Pt6RhMn [I4/mmm] | DFT (PBEsol) | cell parameter a 5.495 Å | lattice parameter c 7.742 Å | mass density 18.87 g cm⁻³ | average nearest-neighbor distance 2.742 Å
TaSi3C2Ge2 [P-4m2] | DFT (r2SCAN) | cell parameter a 3.063 Å | lattice parameter c 12.45 Å | mass density 6.179 g cm⁻³ | average nearest-neighbor distance 2.109 Å
Zn2AuCaGe [I4mm] | DFT (PBEsol) | cell parameter a 4.129 Å | lattice parameter c 11.08 Å | mass density 7.742 g cm⁻³ | average nearest-neighbor distance 2.645 Å
FeCoNi6B4 [Amm2] | DFT (r2SCAN) | cell parameter a 4.172 Å | cell parameter along the b axis 7.119 Å | lattice parameter c 6.989 Å | mass density 8.162 g cm⁻³ | average nearest-neighbor distance 2.097 Å | shortest B nearest-neighbour distance 2.035 Å
GeSe2 [I-42d], (001) plane strained biaxially by +2.4% | hybrid DFT (HSE06) | cell parameter a 6.155 Å | lattice parameter c 9.296 Å | mass density 4.348 g cm⁻³ | average nearest-neighbor distance 2.371 Å | shortest Ge nearest-neighbour distance 2.371 Å | longest Ge bond length in the first coordination shell 2.371 Å [expt.: unstrained GeSe2 (I-42d): a = 5.731, c = 9.691 Å (powder X-ray diffraction); unstrained GeSe2 (amorphous): density = 4.22 g/cm³]
Pt2SnS2Se4 [P3m1], -0.75% uniaxial deformation along [0001] | r²SCAN+D3(BJ) | cell parameter a 3.703 Å | lattice parameter c 16.44 Å | mass density 7.559 g cm⁻³ | average nearest-neighbor distance 2.526 Å | shortest S nearest-neighbour distance 2.433 Å | longest S bond length in the first coordination shell 2.590 Å
ZnNa2Br4 [Cmmm], (001) plane strained biaxially by -1% | hybrid DFT (HSE06) | cell parameter a 8.534 Å | cell parameter along the b axis 11.61 Å | lattice parameter c 3.994 Å | mass density 3.618 g cm⁻³ | average nearest-neighbor distance 2.722 Å | shortest Br nearest-neighbour distance 2.607 Å
Nb2AuC [P63/mmc] | DFT (r2SCAN) | cell parameter a 3.162 Å | lattice parameter c 13.83 Å | mass density 10.95 g cm⁻³ | average nearest-neighbor distance 2.361 Å | shortest Nb nearest-neighbour distance 2.177 Å | longest Nb bond length in the first coordination shell 2.177 Å [expt.: a = 3.175, c = 14.062 Å (powder, X-ray diffraction)]
SnCdAs2 [Fdd2] | DFT (r2SCAN) | cell parameter a 8.692 Å | cell parameter along the b axis 8.693 Å | lattice parameter c 12.03 Å | mass density 5.569 g cm⁻³ | average nearest-neighbor distance 2.634 Å [expt.: SnCdAs2 (chalcopyrite, I-42d): density = 5.72 g/cm³]
BAl6P2As5 [Imm2] | DFT (r2SCAN) | cell parameter a 3.861 Å | cell parameter along the b axis 3.870 Å | lattice parameter c 39.00 Å | mass density 3.472 g cm⁻³ | average nearest-neighbor distance 2.367 Å | shortest Al nearest-neighbour distance 2.366 Å
SiBi4Se7 [P-3m1], -1.5% biaxial strain in the (0001) plane | r²SCAN+rVV10 | cell parameter a 4.030 Å | lattice parameter c 23.11 Å | mass density 7.238 g cm⁻³ | average nearest-neighbor distance 2.832 Å | shortest Si nearest-neighbour distance 2.760 Å | longest Si bond length in the first coordination shell 2.760 Å
Pt2VSSe5 [P3m1], nonmagnetic calculation | rVV10 | cell parameter a 3.678 Å | lattice parameter c 16.33 Å | mass density 7.534 g cm⁻³ | average nearest-neighbor distance 2.532 Å
N2O [Pnma] | HSE06+D3 | cell parameter a 6.098 Å | cell parameter along the b axis 5.770 Å | lattice parameter c 5.476 Å | mass density 1.517 g cm⁻³ | average nearest-neighbor distance 1.146 Å | shortest N nearest-neighbour distance 1.125 Å [expt.: N2O (solid, Pa-3): density = 1.605 g/cm³ (78 K)]
anorpiment (As2S3) [P-1], at 2 GPa | r²SCAN+D3(BJ) | cell parameter a 5.686 Å | cell parameter along the b axis 8.465 Å | lattice parameter c 9.834 Å | mass density 3.634 g cm⁻³ | average nearest-neighbor distance 2.252 Å | shortest As nearest-neighbour distance 2.245 Å [expt.: As2S3 (P-1): a = 5.758, b = 8.717, c = 10.268 Å (single crystal, single-crystal X-ray diffraction, on the paper's own axes); As2S3 (monoclinic, P21/c) at ambient pressure: density = 3.46 g/cm³ (298 K)]
CH2ClI [Pna21], (001) plane strained biaxially by -0.5% | r²SCAN+D3(BJ) | cell parameter a 7.966 Å | cell parameter along the b axis 4.624 Å | lattice parameter c 21.39 Å | mass density 2.974 g cm⁻³ | average nearest-neighbor distance 1.435 Å | shortest Cl nearest-neighbour distance 1.767 Å [expt.: CH2ClI (Pna21): a = 7.967, b = 4.87, c = 21.351 Å (180 K, diffraction, on the paper's own axes)]
Al2Rb2Se3S [P1], pressure: 3 GPa | hybrid DFT (HSE06) | cell parameter a 5.831 Å | cell parameter along the b axis 6.764 Å | lattice parameter c 6.794 Å | mass density 3.730 g cm⁻³ | average nearest-neighbor distance 2.578 Å | shortest Al nearest-neighbour distance 2.233 Å
A-type Pu2O3, +2.4% uniaxial deformation along [11-20] | DFT (PBEsol) | cell parameter a 3.715 Å | lattice parameter c 5.789 Å | mass density 12.65 g cm⁻³ | average nearest-neighbor distance 2.308 Å | shortest O nearest-neighbour distance 2.255 Å | longest O bond length in the first coordination shell 2.606 Å [expt.: unstrained Pu2O3 (β, P-3m1): density = 11.47 g/cm³ (theoretical (X-ray) density); unstrained Pu2O3 (β, hexagonal, P-3m1): a = 3.841, c = 5.958 Å]
SnCdO2 [Pmm2] | r²SCAN+D3(BJ) | cell parameter a 3.797 Å | cell parameter along the b axis 11.06 Å | lattice parameter c 4.779 Å | mass density 6.531 g cm⁻³ | average nearest-neighbor distance 2.160 Å | shortest O nearest-neighbour distance 2.138 Å
SnV3Ge5 [C2] | DFT (r2SCAN) | cell parameter a 4.877 Å | cell parameter along the b axis 8.443 Å | lattice parameter c 6.685 Å | mass density 7.657 g cm⁻³ | average nearest-neighbor distance 2.592 Å | angle between the a and c axes of the conventional cell 90.12 deg
BiAlPt2ZrHf [I-4], -2% uniaxial deformation along [001] | DFT (r2SCAN) | cell parameter a 6.388 Å | lattice parameter c 12.41 Å | mass density 11.75 g cm⁻³ | average nearest-neighbor distance 2.665 Å | shortest Bi nearest-neighbour distance 2.810 Å | longest Bi bond length in the first coordination shell 3.194 Å
ZnIn2GeO6 [P4/mmm] | DFT (r2SCAN) | cell parameter a 3.747 Å | lattice parameter c 7.757 Å | mass density 7.068 g cm⁻³ | average nearest-neighbor distance 2.000 Å
ordered Ta2.75Nb0.25Cr [Pm-3m], +2% uniaxial deformation along [111] | DFT (r2SCAN) | cell parameter a 6.406 Å | mass density 14.48 g cm⁻³ | average nearest-neighbor distance 2.752 Å | shortest Nb nearest-neighbour distance 2.751 Å | longest Nb bond length in the first coordination shell 2.811 Å | average transverse strain -0.817 %
ZrAu2K2Te4 [C222], C222 ordered phase, 100% dissimilar pairs | DFT (PBEsol) | cell parameter a 6.299 Å | cell parameter along the b axis 14.29 Å | lattice parameter c 6.296 Å | mass density 6.293 g cm⁻³ | average nearest-neighbor distance 2.963 Å
W5Te8 [C2/m], -1.5% uniaxial deformation along [001] | DFT (r2SCAN) | cell parameter a 12.46 Å | cell parameter along the b axis 7.808 Å | lattice parameter c 8.779 Å | mass density 10.36 g cm⁻³ | average nearest-neighbor distance 2.675 Å | shortest W nearest-neighbour distance 2.646 Å
Pt [R-3m], (0001) plane strained biaxially by -1% | DFT (r2SCAN) | cell parameter a 2.720 Å | lattice parameter c 21.39 Å | mass density 21.27 g cm⁻³ | average nearest-neighbor distance 2.720 Å | shortest Pt nearest-neighbour distance 2.720 Å | longest Pt bond length in the first coordination shell 2.862 Å [expt.: unstrained Pt (fcc, Fm-3m): density = 21.44 g/cm³ (298 K)]
beta-Cr2N [P-31m], -0.8% uniaxial strain along [0001] | DFT (r2SCAN) | cell parameter a 4.778 Å | lattice parameter c 4.348 Å | mass density 6.840 g cm⁻³ | average nearest-neighbor distance 1.914 Å | shortest Cr nearest-neighbour distance 1.907 Å | longest Cr bond length in the first coordination shell 1.935 Å [expt.: unstrained Cr2N (hexagonal, P-31m): density = 6.51 g/cm³ (theoretical density); unstrained Cr2N (ε, hexagonal, P-31m): a = 4.8, c = 4.47 Å]
W4Ru2CoCu [Amm2], -2% uniaxial strain along [001] | DFT (r2SCAN) | cell parameter a 2.766 Å | cell parameter along the b axis 5.431 Å | lattice parameter c 14.93 Å | mass density 15.69 g cm⁻³ | average nearest-neighbor distance 2.669 Å | shortest Ru nearest-neighbour distance 2.666 Å
Na4ZnMgSi2Se8 [Amm2], pressure: 1 GPa | hybrid DFT (HSE06) | cell parameter a 7.894 Å | cell parameter along the b axis 7.891 Å | lattice parameter c 13.45 Å | mass density 3.448 g cm⁻³ | average nearest-neighbor distance 2.434 Å | shortest Mg nearest-neighbour distance 2.576 Å
FeIr4 [C2/m], -3% biaxial strain in the (001) plane | DFT (PBEsol) | cell parameter a 8.188 Å | cell parameter along the b axis 3.675 Å | lattice parameter c 5.915 Å | mass density 21.06 g cm⁻³ | average nearest-neighbor distance 2.584 Å | shortest Fe nearest-neighbour distance 2.577 Å
MgHgTe2 [Pmn21], -1.5% uniaxial strain along [010] | hybrid DFT (HSE06) | cell parameter a 4.618 Å | cell parameter along the b axis 9.041 Å | lattice parameter c 6.575 Å | mass density 5.807 g cm⁻³ | average nearest-neighbor distance 2.800 Å | shortest Hg nearest-neighbour distance 2.829 Å
Mn3Nb2Ta [P4/mmm] | DFT (r2SCAN) | cell parameter a 3.049 Å | lattice parameter c 9.150 Å | mass density 10.38 g cm⁻³ | average nearest-neighbor distance 2.640 Å
VMo2NbO8 [P2/m] | DFT (r2SCAN) | cell parameter a 4.825 Å | cell parameter along the b axis 2.798 Å | lattice parameter c 9.646 Å | mass density 5.914 g cm⁻³ | average nearest-neighbor distance 1.958 Å | angle between the a and c axes of the conventional cell 90.63 deg